ZnPt2Li [No. 225] / DFT (PBEsol) / smallest principal value of the phonon-limited resistivity tensor at room temperature with spin-orbit coupling (SOC): 4.72 micro-ohm cm / resistivity anisotropy ρ_max/ρ_min with SOC: 1 / Ziman electron-phonon resistivity at 77 K with SOC: 0.92 micro-ohm cm / temperature coefficient of resistivity (TCR) due to electron-phonon scattering at room temperature, including spin-orbit interaction: 0.36 % per K / Drude relaxation time at room temperature with spin-orbit coupling: 25.4 fs / PBEsol+SOC intraband plasma frequency: 6.39 eV
4Hb-TaS2 [P63/mmc] / optB86b-vdW / average volume per atom: 19.0 Å3/atom; vs observed: TaS2 (Fmm2): volume = 35.06 Å³/atom (diffraction)
Na4CO4 [No. 121] / hybrid DFT (HSE06) / calculated direct band gap: 4.87 eV / theoretical density: 2.67 g/cm³ / energy relative to the most stable decomposition products: 257 meV atom⁻¹
TaCuAg2Se4 [No. 111] / DFT (PBE) / electron effective mass: 0.68 mₑ
LaRu2P2 [I4/mmm] / phonons alone in PBEsol, at 300 K / electron mean free path at room temperature: 3.9 nm
AlYGe [No. 63] / DFT (r2SCAN) / theoretical density: 5.15 g/cm³ / energy relative to the most stable decomposition products: -29 meV atom⁻¹ / energy of cohesion: 4.59 eV per atom / DOS at E_F: 0.26 per eV per atom
ZrZnCu2Te4 [No. 111] / hybrid DFT (HSE06) / calculated E_g: 2.02 eV
CdAu2Y [No. 225] / PBEsol with the coupling to phonons / γ: 8.51 mJ/(mol K²)
WY2O6 [No. 19] / hybrid DFT (HSE06) / calculated direct band gap: 4.86 eV
UTl2O4 [No. 164] / r²SCAN+rVV10 / formation energy per atom: -2.26 eV per atom
ZnTi5Sb3 [No. 193] / r²SCAN, for the best-conducting or the mean polarisation (remark: above a zero of ε1 at 0.41 eV that is too damped to count) / lowest plasmon energy for the electric field along the most conductive direction or averaged over directions: 17.79 eV
Sn3PdSr [No. 107] / DFT (r2SCAN) / average volume per atom: 26.3 Å3/atom; vs observed: volume = 25.77 Å³/atom (diffraction)
argutite (GeO2) / hybrid DFT (HSE06) / calculated direct band gap: 3.82 eV / theoretical density: 6.25 g/cm³; vs observed: optical gap = 5.35 eV (rutile, direct-allowed transition), density = 6.239 g/cm³ (tetragonal, 298 K)
Ag3TaTe4 [P-43m], temperature: 300, bands: hse06, carriers: electrons, doping: 19 / r²SCAN's bands fitted to HSE06's (with spin-orbit coupling) / HSE06 band gap of the underlying bands, including spin–orbit coupling: 1.80 eV
BiInTeSe2 [P63mc] / HSE06+D3 / calculated direct band gap: 0.98 eV / theoretical density: 7.42 g/cm³ / energy relative to the most stable decomposition products: 11 meV atom⁻¹
BeCu2SiSe4 [No. 82], temperature: 300 / Boltzmann equation in PET-MAD, on a structure that the potential relaxed and DFT didn't / directionally averaged lattice contribution to the thermal conductivity at room temperature (MLFF + BTE): 5.88 W/(m·K) / lattice thermal conductivity (LTC) along the highest-LTC direction, MLFF-based BTE, 300 K: 6.13 W/(m·K) / phonon thermal conductivity κ_ph in the direction where it is lowest, from the Boltzmann equation with an ML potential at room temperature: 5.76 W/(m·K) / MLIP-based Boltzmann-transport lattice thermal conductivity anisotropy (highest/lowest direction) at room temperature: 1.07 / mean phonon thermal conductivity κ_ph at room temperature for isotopically pure material (Boltzmann transport, machine-learned force field): 5.94 W/(m·K) / average phonon linewidth-to-frequency ratio at room temperature from the Boltzmann transport equation with a machine-learned interatomic potential: 1.8 %
GaMnH3 [No. 221] / DFT (r2SCAN) / calculated E_g: 0.00 eV
RbBiSbF7 [P21] / DFT (r2SCAN) / clamped-ion dielectric permittivity ε(∞): 2.53 / lowest optical phonon frequency at Γ: 29 cm^-1 / ω_max(Γ) with LO–TO splitting: 564 cm^-1 / ω_min of the polar optical modes: 29 cm^-1 / zero-frequency birefringence: 0.67
Mg2PdIn2 [P4mm] / r²SCAN+rVV10 / formation energy per atom: -0.34 eV per atom
MgZr3P4 [Pm-3m] / DFT (r2SCAN) / net magnetization: 0.00 Bohr magnetons per atom
RuCoCaAs2 [No. 119] / DFT (PBEsol) / ρ_max/ρ_min over crystal directions: 2.02 / lowest principal resistivity ρ_min at room temperature (phonon scattering only): 31.86 micro-ohm cm / resistivity of a square wire of width 8 nm at room temperature: 43.0 micro-ohm cm / τ_Drude(300 K): 6.9 fs / unscreened plasma energy ħω_p calculated with the PBEsol functional: 3.85 eV / resistivity due to phonon scattering at 77 K, calculated with Ziman's formula: 9.50 micro-ohm cm
Ag3K3As2 [No. 166] / DFT (r2SCAN) / electron effective mass: 0.35 mₑ
In2Mg3Ba [No. 191] / DFT (PBEsol) / theoretical density: 4.37 g/cm³ / DOS at E_F: 0.53 per eV per atom
TlNaI2 [No. 140] / DFT (LDA) / net magnetization: 0.00 Bohr magnetons per atom
Rb3Cl2F3 [No. 123] / DFT (r2SCAN) / theoretical density: 3.27 g/cm³ / energy relative to the most stable decomposition products: 6 meV atom⁻¹ / energy of cohesion: 3.15 eV per atom
ZnNaP [No. 194] / hybrid DFT (HSE06) / calculated E_g: 2.03 eV
Al2PdNi2 [No. 139] / DFT (r2SCAN) / majority-minus-minority spin polarisation of the current: 0.0 % / lowest plasma frequency ω_p along any direction: 4.19 eV / largest plasma energy ħω_p along any direction: 6.20 eV / ρλ product: 9.9 10⁻¹⁶ Ω m² / product of bulk resistivity and mean free path along the most favourable axis: 8.0 10⁻¹⁶ Ω m² / ρλ along the worst axis: 19.0 10⁻¹⁶ Ω m²
BiZr3 [No. 223] / anisotropic Eliashberg theory in PBEsol / superconducting critical temperature T_c (anisotropic Migdal–Eliashberg): 12.1 K; vs observed: superconducting temperature = 3.4 K (A15)
PrBi2AuO4 [P4/mmm] / DFT (r2SCAN) / formation energy per atom: -1.76 eV per atom
ZrNiSi [F-43m], temperature: 300 / Boltzmann equation in PET-OMat, on a structure that the potential relaxed and DFT didn't / directionally averaged lattice contribution to the thermal conductivity at room temperature (MLFF + BTE): 23.62 W/(m·K) / lattice thermal conductivity (LTC) along the highest-LTC direction, MLFF-based BTE, 300 K: 23.62 W/(m·K) / phonon thermal conductivity κ_ph in the direction where it is lowest, from the Boltzmann equation with an ML potential at room temperature: 23.62 W/(m·K) / MLIP-based Boltzmann-transport lattice thermal conductivity anisotropy (highest/lowest direction) at room temperature: 1.00 / mean phonon thermal conductivity κ_ph at room temperature for isotopically pure material (Boltzmann transport, machine-learned force field): 25.35 W/(m·K) / average phonon linewidth-to-frequency ratio at room temperature from the Boltzmann transport equation with a machine-learned interatomic potential: 0.5 %
Mg4P2Te [No. 119] / a calculation of effective masses (r²SCAN on HSE06's structure, without spin-orbit coupling) / hole effective mass in the lightest direction: 0.72 mₑ / highest hole effective mass in any crystal direction: 1.40 mₑ / splitting between the top two valence bands at the VBM: 0.00 eV / smallest splitting between the lowest and next conduction bands near the conduction band minimum: 0.15 eV / minimum splitting between the top two valence bands near the VBM: 0.00 eV
GaGeSe [No. 164] / r²SCAN+rVV10, averaged at 300 K / mean hole effective mass m_h*: 0.45 mₑ